O'3-NaNiO2 (space group C2/m) (-1.5% biaxial strain in the (001) plane) was studied in LDA+U, where its net moment equals 0.25 μB per atom. Within rev-vdW-DF2, H2TeNF5 (space group P21) is found to have a volume of 12.2 Å³ per atom. Experiment gives H2TeNF5 (P21) a volume of 12.69 Å³/atom (160 K, diffraction). Within BEEF-vdW, 1T-silicon ditelluride (uniaxial strain ∥ [11-20]: -3%) is found to have a volume of 29.1 Å³ per atom. Within HSE06, IrFeCaGe2 (space group I-4m2, no. 119) (remark: doubtful: it includes the strain energy of another functional's geometry) is found to have an energy of formation of -0.44 eV per atom. Within LDA, AlPtMn (space group P63/mmc, no. 194) (remark: doubtful: it includes the strain energy of another functional's geometry) is found to have an energy of formation of -0.42 eV per atom. Within r2SCAN, RhCoNb6 (space group P-4m2, no. 115) (remark: doubtful: it includes the strain energy of another functional's geometry) is found to have an energy of formation of -0.16 eV per atom. Within PBEsol, K2HfRuO6 (space group Fm-3m) is found to have a net moment of 0.02 μB per atom. Within PBEsol, Ti5C2N3 (space group Immm, no. 71) (biaxial ε∥ = -3%, (001) plane) is found to have a density of states within about 0.2 eV of the Fermi level of 0.337 states/eV per atom, an energy relative to the unstrained cell of 35.74 meV/atom and a mean in-plane stress, positive in tension of -20.85 GPa. Bi2AuK2Cs3 (space group R-3m, no. 166) (applied [0001]–[11-20] shear of +3.6%) was studied in PBEsol, where its mean electron mass equals 0.15 electron masses. ScKFr2Cl6 (space group Fm-3m, no. 225) (using the Fr2KAlCl6 cell parameters) was studied in HSE06+BSE, where its binding energy of the lowest direct exciton equals 1.852 eV, its energy of the lowest bright exciton equals 4.340 eV, its onset of strong absorption (10 per μm) equals 4.237 eV, its reflectance at 589 nm equals 8.607 % and its refractive index at 589 nm equals 1.830. Within MACE-MPA-0 (machine-learned potential), SnGe5Se5Te (space group P2/m, no. 10) is found to have an energy of formation of -0.22 eV per atom. Zn2Cs2SbP (space group P-6m2, no. 187) was studied in PBEsol, where its energy of formation equals -0.33 eV per atom. CaSc2Te4 (space group I422) was studied in PBEsol (remark: doubtful: the cell is unstable against strain in DFT), where its elastic constant C11 equals 32.30 GPa, its elastic constant C12 equals 20.12 GPa, its elastic constant C13 equals 12.97 GPa, its elastic constant C33 equals 84.46 GPa and its elastic constant C44 equals -14.08 GPa. SnZn5Ca5Li (space group Imm2, no. 44) was studied in PBEsol, where its density of states within about 0.4 eV of the Fermi level equals 0.549 states/eV per atom. SnCdCs2TeSe3 (space group Cmm2, no. 35) was studied in r²SCAN+D3(BJ)-ATM, where its theoretical band gap equals 1.89 eV. Within r2SCAN, In4IrLu5 (space group P4/mmm, no. 123) is found to have a theoretical band gap of 0.00 eV. iron monoboride (FeB) (space group Cmcm, no. 63) (uniaxial strain ∥ [010]: +1.5%) was studied in PBEsol, where its mean transverse strain equals -0.426 %. Within v2-sregTM, FeMn3Ni3 (space group R3m) (+1.6% uniaxial strain along [0001]) is found to have a density of states within about 0.2 eV of the Fermi level of 1.540 states/eV per atom. Within MACE-MPA-0 (machine-learned potential), Al3Cu5Pt4 (space group P3m1, no. 156) is found to have a volume of 13.8 Å³ per atom. Ni4PtFe2 (space group Imm2, no. 44) was studied in PET-OMat-S (machine-learned potential), where its lowest optical phonon at the zone centre (negative if imaginary) equals 69.25 cm⁻¹. Within PBEsol+DMFT, RhFe4 (space group I4/m, no. 87) is found to have a largest lasting moment of a d shell in the paramagnet of 2.078 μB and a largest instantaneous moment of a d shell of 2.504 μB. Au3CuNi2Pt6Ir4 (space group P1, no. 1) was studied in r2SCAN, where its longest distance from Pt to its first shell of neighbours equals 2.967 Å. Within WC, Tl4Fe5Mn (space group P4/mmm, no. 123) is found to have a net moment of 1.29 μB per atom. Within HSE06, NiKO6I (space group P312, no. 149) (+2.4% strain along [0001], no Poisson relaxation) is found to have a mean distance to the nearest neighbour of 1.969 Å, a shortest distance from O to its first shell of neighbours of 1.865 Å and a longest distance from O to its first shell of neighbours of 1.872 Å.